Simulation summary

Task: estimate the PET-OMat-S (machine-learned potential) result for La2Pd4Sb2AsP [P2_1/m, #11] (superlattice period 2 + 2).
Answer: formation energy -0.95 eV per atom

Task: estimate the GFN1-xTB (tight binding) result for 4H-GeC.
Answer: volume 12.4 Å³ per atom

Measurements on Fe3Si (Fm-3m) find a formation enthalpy of -93.8 kJ/mol (298 K).
Q: What does GGA-PBEsol give for Fe3Si [Pm-3n, #223]?
A: The formation energy is -0.32 eV per atom.

Task: estimate the HSE result for ordered Mo1.5W1.5Si [R-3, #148] (superlattice period 2 + 2).
Answer: density of states within about 0.4 eV of the Fermi level 0.369 states/eV per atom

Task: estimate the HSEsol result for Sc2C [P-3m1, #164].
Answer: density of states within about 0.4 eV of the Fermi level 0.554 states/eV per atom

Q: What does r²SCAN give for ScTiCuAl3 [P-6m2, #187] (superlattice period 2 + 2)?
A: The formation energy is -0.41 eV per atom.

Task: estimate the HSE result for MoRuSi [Pnma].
Answer: computed band gap 0.00 eV

In the lab, NbPtGe (Pnma) shows a band gap of 0 eV (metallic, no gap).
Q: What does r²SCAN give for NbPtGe [Pnma, #62]?
A: The computed band gap is 0.00 eV.

Task: estimate the RPA@r2SCAN result for NiAl2 [Fm-3m, #225].
Answer: formation energy -0.41 eV per atom

Q: What does rev-vdW-DF2 give for AlSbGa2Se4Te2 [R3m, #160] (superlattice period 1 + 1)?
A: The formation energy is -0.38 eV per atom.

Task: estimate the PBEsol+DMFT result for Ni3Pd3Cd2 [P-6m2] (1 + 1 superlattice).
Answer: largest lasting moment of a d shell in the paramagnet 0.580 μB, largest instantaneous moment of a d shell 1.013 μB and mass enhancement of the quasiparticles 3.503

Task: estimate the r²SCAN result for Ba2AuAs [Fm-3m, #225].
Answer: volume 31.7 Å³ per atom

In the lab, InBi (P4/nmm) shows a volume of 29.88 Å³/atom (diffraction).
Q: What does GGA-PBEsol give for InBi [P2/m, #10] (superlattice period 3 + 3)?
A: The volume is 29.1 Å³ per atom.

In the lab, SnO2 (Pbcn) shows a band gap of 3.74 eV (film, optical transmission).
Q: What does HSE give for columbite-type SnO2?
A: The computed band gap is 3.09 eV.

Task: estimate the r²SCAN result for FeCoPt6 [Fm-3m, #225] (superlattice period 1 + 1).
Answer: volume 14.6 Å³ per atom

Task: estimate the SOGGA result for a sheet of Mn2SSe2 (2L, parallel orientation, Se eclipsing Se).
Answer: density of states within about 0.2 eV of the Fermi level 0.456 states/eV per atom, spin polarisation near the Fermi level 30.23 % and largest spin moment on one atom 3.733 μB

Task: estimate the r²SCAN result for a sheet of VSe2H (bilayer, one layer rotated by 180°, Se directly above H).
Answer: electron affinity 4.38 eV

Q: What does GGA-PBEsol give for LiLa2AuO2TeS [Pm, #6] (superlattice period 2 + 2)?
A: The formation energy is -2.18 eV per atom.

Q: What does PBEsol+D3 give for CsBrCl2 [R-3m, #166]?
A: The hole mass (harmonic mean over directions) is 1.884 m_e.

Task: estimate the GGA-PBEsol result for InNbO4 [P21212].
Answer: formation energy -2.22 eV per atom

Q: What does PET-OMat-S (machine-learned potential) give for MnCo2 [Fmmm, #69]?
A: The formation energy is 0.09 eV per atom.

Task: estimate the GGA-PBEsol result for Pd2Pt2NiCu3 [P4mm, #99] (superlattice period 1 + 1).
Answer: bulk modulus 210 GPa

Q: What does SOGGA give for Ti2MgZnGa2 [P-6m2, #187] (superlattice period 1 + 1)?
A: The density of states within about 0.4 eV of the Fermi level is 0.556 states/eV per atom.

Q: What does MEAM (force field) give for L10 NiFe?
A: The shear modulus (Hill average) is 70.91 GPa, the Young's modulus (Hill average) is 188.0 GPa, the elastic constant C11 is 332.9 GPa, the elastic constant C12 is 90.92 GPa, the elastic constant C13 is 111.0 GPa and the elastic constant C33 is 325.6 GPa.

Q: What does PET-OMAD-S (machine-learned potential) give for CaLaSe2 [P4/mmm, #123]?
A: The formation energy is -1.94 eV per atom.

Task: estimate the PET-OMat-S (machine-learned potential) result for MnPd4Cu3 [P4/mmm, #123].
Answer: volume 13.9 Å³ per atom

Task: estimate the MACE-MPA-0+D3(BJ) (machine-learned potential) result for Ge2InGaBi2Se2 [P3m1, #156] (superlattice period 1 + 1).
Answer: volume 28.9 Å³ per atom

Q: What does rev-vdW-DF2 give for SnPbO2 [P2_1/m, #11] (superlattice period 4 + 4)?
A: The volume is 19.2 Å³ per atom.

Q: What does PET-OMat-S (machine-learned potential) give for HfTiGe [P4/nbm] (2 + 2 superlattice)?
A: The bulk modulus is 127 GPa.

Q: What does r²SCAN give for YSeS [Pmmm, #47] (superlattice period 1 + 1)?
A: The density is 4.565 g/cm³, the mean distance to the nearest neighbour is 2.569 Å, the lattice constant a is 4.012 Å, the lattice constant b is 5.557 Å, the lattice constant c is 13.05 Å and the mean distance from Se to its nearest neighbour is 2.580 Å.

In the lab, Ba2ZrTiO6 (alloy, Pm-3m) shows a band gap of 3.3 eV (diffuse reflectance).
Q: What does r2SCAN0 give for Ba2ZrTiO6 [Cmcm, #63] (superlattice period 2 + 2)?
A: The computed band gap is 4.90 eV.

Q: What does MACE-MPA-0 (machine-learned potential) give for CoAgPtNiAl4 [Pmmm, #47] (superlattice period 1 + 1)?
A: The elastic Debye temperature is 361.5 K.